DFT results

## MnCo intermetallic in Pmma, biaxially strained by +1% in the (001) plane
HSEsol results
mean density of states in a window of roughly ±0.2 eV centred on EF: 0.426 states/eV per atom
mean Fermi speed: 5.740 10⁵ m/s
strain energy: 4.378 meV/atom
⟨σ∥⟩ (tension positive): 7.092 GPa

## L12 FePt3, biaxially strained by -1.6% in the (001) plane
hybrid DFT (HSE06) results
remark: not the ground state
mean density of states in a window of roughly ±0.2 eV centred on EF: 0.342 states/eV per atom
spin polarisation in the vicinity of the Fermi level: -17.99 %
largest atomic spin magnetic moment: 3.833 μ_B
strain energy: 7.837 meV/atom
⟨σ∥⟩ (tension positive): -5.418 GPa
observed: unstrained FePt3 (Pm-3m): ordered moment 3.3 μB (for Fe, neutron diffraction)

## AgSn5 intermetallic in Cmmm
DFT (r2SCAN) results
mean density of states in a window of roughly ±0.2 eV centred on EF: 0.468 states/eV per atom

## Hf3Pt2 intermetallic in P-3m1
DFT (r2SCAN) results
mean density of states in a window of roughly ±0.2 eV centred on EF: 0.881 states/eV per atom

## PdPt5Ag2 in Immm
rMS-RPBEl results
mean density of states in a window of roughly ±0.2 eV centred on EF: 0.939 states/eV per atom

## Nb4AuC2S in P-6m2
DFT (LDA) results
mean density of states in a window of roughly ±0.2 eV centred on EF: 0.382 states/eV per atom

## La2Cd4Zn2GaSn in C222, on the lattice of La2Au4Zn2GaSn
LAK results
mean density of states in a window of roughly ±0.2 eV centred on EF: 0.316 states/eV per atom

## PbSiGe2 in C2/m
DFT (LDA) results
mean density of states in a window of roughly ±0.2 eV centred on EF: 0.041 states/eV per atom

## ScRh2Pt intermetallic in P4/mmm
PBEsol+SOC results
mean density of states in a window of roughly ±0.2 eV centred on EF: 0.872 states/eV per atom

## MgCu2-type BaPd2
r²SCAN+rVV10 results
mean density of states in a window of roughly ±0.2 eV centred on EF: 0.232 states/eV per atom

## Sn8GeSi in I-4
MS-B86bl results
mean density of states in a window of roughly ±0.2 eV centred on EF: 0.024 states/eV per atom

## MgSrZnN2 in I4mm
DFT (LDA) results
mean density of states in a window of roughly ±0.2 eV centred on EF: 0.042 states/eV per atom